Calculated properties

Within PBEsol+DMFT, V2ZrHfC3N (P2/m) is found to have a computed band gap of 0.00 eV.
The (100) surface plane of Au5Pd4 (I4/mmm) (8.5 Å slab) was studied in HSE03, where its computed band gap equals 0.00 eV.
Experiment gives bulk SnPd2Sc (BiF3 type, Fm-3m) a band gap of 0 eV (a metal, no gap). Within GGA-PBEsol, the (110) surface plane of Heusler SnPd2Sc (6.9 Å slab) is found to have a computed band gap of 0.00 eV.
InZn3Ca (Fmm2) was studied in optB88-vdW, where its computed band gap equals 0.00 eV.
Measurements on PbSe (halite, Fm-3m) find a band gap of 0.27 eV. Within HSE12+SOC, lead monoselenide (P63/mmc) is found to have a computed band gap of 0.21 eV.
Within GGA-PBEsol, the (11-20) surface plane of NbHf3C2Si2 (P3m1) (4.8 Å slab) is found to have a computed band gap of 0.00 eV.
Within HISS, the (10-10) surface of CsInBr3 (R-3) (7.0 Å film) is found to have a computed band gap of 2.21 eV.
Pd6Ca2Sb3 (P-62m) was studied in HSE06, where its computed band gap equals 0.00 eV.
Within r²SCAN, the (110) surface of SrGaBi (Pnma) (8.4 Å film) is found to have a computed band gap of 0.00 eV.
Within HSE06, the (001) surface of Sc5BiSe4 (Immm) (9.7 Å film) is found to have a computed band gap of 0.00 eV.
Within GGA-PBEsol, AlFe2W (P4/mmm) is found to have a computed band gap of 0.00 eV.
Within r²SCAN+SOC, the (110) surface of HgF2 (Fm-3m) (3.9 Å film) is found to have a computed band gap of 1.87 eV.
Within r²SCAN, Ti5O2 (C2/c) is found to have a computed band gap of 0.00 eV.
The (100) surface plane of Cu2MgSiSe4 (I-42m) (5.7 Å slab) was studied in GAM (remark: doubtful: the cells may differ in a second way, such as a distortion that only some of them made, so their differences needn't come from the stated change), where its computed band gap equals 2.47 eV.
CaCs2F4 (I4/mmm) was studied in HSEsol, where its computed band gap equals 7.95 eV.
The (110) surface plane of Ni4Ti (I4/m) (7.9 Å slab) was studied in HSE06, where its computed band gap equals 0.00 eV.
The (100) surface plane of CdPb4S3Se2 (I4mm) (6.3 Å slab) was studied in GGA-PBEsol, where its computed band gap equals 0.00 eV.
The (11-20) surface plane of ZrHfN (P3m1) (11.3 Å slab) was studied in HSE06, where its computed band gap equals 0.00 eV.
Pd2Y7Se2 (Imm2) was studied in GGA-PBEsol, where its computed band gap equals 0.00 eV.
Within GW (G₀W₀@r²SCAN), Ag3CuLi4Sr4O8 (Pm) is found to have a computed band gap of 2.95 eV.
LuCuC (P42/mmc) was studied in LDA+SOC, where its computed band gap equals 0.00 eV.
The (010) surface plane of WSb2S (C2/m) (4.8 Å slab) was studied in HSE06, where its computed band gap equals 0.99 eV.
Measurements on CdCl2 (R-3m) find a band gap of 6.4 eV (single crystal, near-normal-incidence reflectance). Within LDA, cadmium dichloride (R-3m) is found to have a computed band gap of 3.13 eV.
Measurements on MgGeP2 (sphalerite, F-43m) find a band gap of 2.0 eV. Within N12-SX, MgGeP2 (Fdd2) is found to have a computed band gap of 2.31 eV.